When MgSnN2 in R-3m is calculated with LDA (VWN), the reciprocal of the direction-averaged inverse hole effective mass is 0.978 m_0. When AgPt7 in R-3m (at 7.5 GPa) is calculated with PBEsol, the atomic volume is 14.8 Å^3/atom. We ran PET-OMat-S (machine-learned potential) on Fe2RhMn3Ni2 in R3m and found that its B0 is 117 GPa. When WTi2S6 in P-6m2, No. 187 is calculated with BEEF-vdW, the atomic volume is 20.7 Å^3/atom. We ran SevenNet-0 (machine-learned potential) on Sc3Cu4 in I4/mmm, No. 139 (+1.6% (001) biaxial strain, out-of-plane dimension fixed) and found that its ΔE vs. the undeformed cell is 5.474 meV atom⁻¹ and its avg. in-plane stress (+ = tension) is 3.205 GPa. When PtAg3Cu4 in Pmm2 is calculated with vdW-DF-C09, the average DOS within approximately ±0.2 eV of the Fermi level is 0.245 states/eV per atom. We ran rev-vdW-DF2 on HfPt2S6 in C2/m, No. 12 and found that its atomic volume is 19.8 Å^3/atom. We ran PBEsol+U+SOC on Rb2MoOCl5 in I4mm (+2% biaxial strain in the (110) plane) and found that its calculated energy gap is 2.50 eV. When PdFe5B2 in Immm (spins ferromagnetic) is calculated with r²SCAN, the atomic volume is 10.8 Å^3/atom. When YSn2 in I41/amd is calculated with LDA (remark: without LO-TO splitting), the highest optical phonon frequency at Γ is 172 1/cm. When LiSr2CuO4 in P4/mmm is calculated with evGW@r²SCAN, the calculated minimum direct energy gap is 3.293 eV. When Ba3Fe2GeO9 in P-3m1, No. 164 is calculated with HSE06, the calculated energy gap is 0.00 eV. When Cu2CdGeS2Te2 in Fmm2 (-0.75% uniaxial strain along [001]) is calculated with Hartree-Fock, the calculated energy gap is 6.81 eV. We ran PBEsol on CrNiPd6 in P4/mmm (remark: not the ground state; doubtful) and found that its magnetization M is 0.19 μ_B/atom. We ran HSE06 on AuNi3Sn3 in Cm, No. 8 (remark: doubtful: it includes the strain energy of another functional's geometry) and found that its formation energy is -0.17 eV per atom. We ran r²SCAN-L on Y12AlSn3 in P4/mmm, No. 123 and found that its formation energy is -0.34 eV per atom. When Mg3Pt3Zn2 in Immm, No. 71 (+1.5% biaxial strain parallel to (001)) is calculated with r²SCAN, the average DOS within approximately ±0.2 eV of the Fermi level is 0.246 states/eV per atom, the ΔE vs. the undeformed cell is 3.364 meV atom⁻¹ and the avg. in-plane stress (+ = tension) is 2.214 GPa. In experiments on unstrained InS (orthorhombic, Pnnm), the smallest direct gap is 2.58 eV (single crystal, 10 K, optical absorption). We ran LDA on InS in Pnnm, No. 58 (+1.5% [100] uniaxial strain) and found that its calculated minimum direct energy gap is 1.690 eV. When In2Ga3Al3As8 in P3m1, No. 156 (P3m1 site ordering, fraction of unlike pairs = 40%) is calculated with HSE06, the calculated energy gap is 1.00 eV. We ran MS-B86bl on Zr3Rh in Pm-3n, No. 223 and found that its average DOS within approximately ±0.2 eV of the Fermi level is 1.277 states/eV per atom. We ran r²SCAN on Zr6WSb2 in P-62m, No. 189 and found that its formation energy is -0.46 eV per atom. We ran PET-OMat-S (machine-learned potential) on CoHfF6 in R-3, No. 148 and found that its Voigt–Reuss–Hill shear modulus is 30.00 GPa, its E_VRH is 69.62 GPa, its elastic stiffness constant C11 is 69.14 GPa, its elastic stiffness constant C12 is -1.23 GPa, its elastic stiffness constant C13 is 27.63 GPa and its elastic stiffness constant C33 is 70.37 GPa. When Zr5Mo2 in I4/mmm, No. 139 is calculated with r²SCAN, the atomic volume is 20.9 Å^3/atom. When ZnAl2GeO6 in P-3m1, No. 164 is calculated with rev-vdW-DF2, the formation energy is -2.31 eV per atom. We ran MACE-MPA-0 (machine-learned potential) on Mn2IrCo2PdGa2 in P4mm, No. 99 and found that its total energy with respect to the P-4m2-ordered phase is 46.58 meV atom⁻¹. We ran HSE06 on TaWMo4RuIr in Pmm2 and found that its atomic volume is 15.4 Å^3/atom. We ran PBEsol on Pd3Pb in Pm-3m, No. 221 and found that its R at 589 nm is 70.14 %, its optical constant n at 589 nm is 3.204, its extinction coefficient at 589 nm is 5.024 and its extinction coefficient at 193 nm is 1.846. When AgAl3As2Se2 in P-4m2 is calculated with PET-OMat-S (machine-learned potential), the formation energy is -0.53 eV per atom. We ran PBEsol on CoAg2Cu2 in I4/mmm (+1% biaxial strain in the (001) plane) and found that its average DOS within approximately ±0.2 eV of the Fermi level is 0.752 states/eV per atom, its spin polarisation in the vicinity of the Fermi level is -60.60 %, its largest atomic spin magnetic moment is 1.456 μ_B, its local orbital moment on the most magnetic species is 0.107 μ_B, its ΔE vs. the undeformed cell is 0.635 meV atom⁻¹ and its avg. in-plane stress (+ = tension) is 0.708 GPa. When C26H10N4Se4 in P-1, No. 2 is calculated with rVV10 (remark: doubtful: the gap is so narrow that the bands may be inverted), the electron effective mass is 1.44 m_0. We ran SevenNet-0 (machine-learned potential) on Ti5VAg8 in Cmmm, No. 65 (+2.4% biaxial strain parallel to (001)) (remark: not the ground state) and found that its ΔE vs. the undeformed cell is 8.259 meV atom⁻¹ and its avg. in-plane stress (+ = tension) is 3.025 GPa. When V6WFe in Amm2, No. 38 (+1% biaxial strain parallel to (001)) is calculated with AM05, the average DOS within approximately ±0.2 eV of the Fermi level is 1.063 states/eV per atom.